DFT results

Compound & Space group & System & Method & Result & measured \\
\hline
RbInAsH & P6$_{3}$mc, No. 186 & - & r²SCAN & E$_{f}$ -0.46 eV per atom & - \\
NbS$_{2}$H & - & ultrathin sheet, bilayer, 180° twist, S on top of S & HSE03 & calculated VBM–CBM gap 2.71 eV & - \\
Hf2Ga & I4/mcm & - & r²SCAN & volume per atom 19.5 Å³/atom & volume 19.74 Å³/atom (diffraction) \\
Ni3Cu & Imm2 & - & GGA-PBEsol & E$_{f}$ 0.04 eV per atom & - \\
Ti$_{3}$Sn & Pm$\bar{3}$m, No. 221 & - & HSE & density of states within about 0.4 eV of the Fermi energy 0.862 states/eV per atom & - \\
Os$_{8}$AlGa & P4/n, No. 85 & superlattice period 2 + 2 & PET-MAD-S 1.6 (machine-learned potential) & volume per atom 14.0 Å³/atom & - \\
Be$_{4}$CoAl & F$\bar{4}$3m, No. 216 & - & PBEsol+DMFT & largest long-lived d-shell local moment in the paramagnetic state 0.013 μB; maximum short-time (τ = 0) d-shell moment 1.293 μB & - \\
CaLaTeSe & P4mm, No. 99 & superlattice period 2 + 2 & r²SCAN & ρ 5.240 g/cc; mean nearest-neighbor separation 3.025 Å; lattice constant a 4.424 Å; c-axis lattice parameter 12.49 Å; average distance between Se and its 6 nearest neighbours 3.085 Å; average distance between Te and its 6 nearest neighbours 3.169 Å & - \\